{"formula": "vacancy-ordered double perovskite Cs2HfCl6", "case": "(111) slab, 5.9 Å film", "xc": "DFT-PBE", "calculated band gap [eV]": 4.36, "measured": "bulk Cs2HfCl6 (Fm-3m): optical gap 5.6 eV (powder, photoluminescence excitation maximum of the intrinsic 375 nm emission)"}
{"formula": "2H-SnS2", "case": "freestanding sheet, 4 layers", "xc": "DFT (LDA)", "calculated band gap [eV]": 1.23, "measured": "SnS2 (P-3m1): band gap 2.27 eV (monolayer)"}
{"formula": "In2SeS", "sg": "P63mc", "xc": "DFT (LDA)", "calculated band gap [eV]": 0.35}
{"formula": "YAg3AuIn", "sg": "R3m", "xc": "DFT-PBE", "calculated band gap [eV]": 0.00}
{"formula": "PbCO3", "case": "(010) thin film, about 8 Å thick, with S for the outermost O", "xc": "HSE06@PBE", "calculated band gap [eV]": 3.28}
{"formula": "Ba2Sn", "sg": "Pnma", "case": "(010) slab, 11.4 Å film", "xc": "HSE03", "calculated band gap [eV]": 0.35}
{"formula": "MgGeN2", "sg": "P3m1", "case": "(11-20) slab, 4.8 Å film", "xc": "HSE06@PBE", "calculated band gap [eV]": 1.96, "measured": "MgGeN2 (Pna21): band gap 4.28 eV (film, optical transmittance)"}
{"formula": "IrAgSi2", "sg": "Pmn21", "xc": "rev-vdW-DF2", "calculated band gap [eV]": 0.00}
{"formula": "Ta3Al3C5", "sg": "Cm", "xc": "DFT-PBE", "calculated band gap [eV]": 0.00}
{"formula": "NbSbF", "sg": "R3m", "case": "(11-20) slab, 6.1 Å film", "xc": "DFT-PBEsol", "calculated band gap [eV]": 0.00}
{"formula": "ordered PdSn0.5Ge0.5", "sg": "Pmn21", "case": "(100) slab, 7.1 Å film", "xc": "r2SCAN+rVV10", "calculated band gap [eV]": 0.00}
{"formula": "InGaS2Te", "sg": "Imm2", "case": "(010) surface, 11.2 Å film", "xc": "DFT-HSE06", "remark": "doubtful: the cell's symmetry or starting geometry may have kept it from a lower structure", "calculated band gap [eV]": 0.00}